DFT results

## InAlN2 in I-42d, (110) surface, 10.0 Å film
HSE06 results
calculated lowest direct band-gap energy E_dir: 2.356 eV
expt.: Al0.5In0.5N (alloy, wurtzite, P63mc): optical gap = 2.56 eV (film, sputtered on sapphire, degenerate n-type 10^20-10^21 cm-3, Burstein-Moss shifted)

## 4Hc-TaSe₂ in #186, freestanding sheet, 1 layer
rev-vdW-DF2 results
electron work function: 5.54 eV
expt.: TaSe2 (P63/mmc): work function = 5.5 eV (film, 4 layers, in-situ ultraviolet photoemission)

## hexagonal ZnTe in #186, (101̄0) face, 11.1 Å film
HSE06@PBE results
calculated band gap: 2.56 eV
expt.: ZnTe (P63mc): band gap = 2.3 eV (nanostructure, micro-photoluminescence of single nanowires at room temperature)

## CdZn₄S₅ in #160, (112̄0) face, 3.8 Å film
PBEsol results
calculated lowest direct band-gap energy E_dir: 2.720 eV
expt.: CdZn4S5 (alloy, F-43m): band gap = 3.25 eV (film, 190 nm, optical absorption)

## InGaAl₂N₄ in #25, neutral vacancy on the Ga sublattice, 32-atom cell
HSE06@PBE results
remark: doubtful
calculated largest gap near EF: 0.927 eV
calculated energy of the lowest unoccupied state relative to the highest occupied state: 0.927 eV

## Ta2Si in I4/mcm, neutral Ta vacancy, 24-atom cell
r2SCAN results
average DOS within approximately ±0.4 eV of the Fermi level: 0.528 states/eV per atom

## NiAl₇ in #2, neutral vacancy on the Al sublattice (next to 11 Al and 1 Ni), 32-atom cell
PBE results
average DOS within approximately ±0.4 eV of the Fermi level: 0.429 states/eV per atom

## CdZn2SeTe2 in P3m1, (11-20) surface, 4.3 Å film
HSE06 results
calculated band gap: 3.14 eV

## PbSnS2 in R-3m
MACE-MPA-0 (machine-learned potential) results
atomic volume: 26.2 Å^3/atom

## TiNbSiGe in #8, (010) face, 9.1 Å film
WC results
electron work function: 4.25 eV

## Zr10Al6O in P-31m, neutral Al-on-Zr antisite (site 3 of 3), 34-atom cell, from the pure elements
r2SCAN results
remark: doubtful: it includes the strain energy of another functional's geometry
energy of formation: -0.20 eV

## tetragonal WSi2 in I4/mmm
PBEsol results
remark: doubtful: it includes the strain energy of another functional's geometry
enthalpy of formation: -0.44 eV/atom
expt.: formation enthalpy = -94.1 kJ/mol, or -0.325 eV/atom (298 K)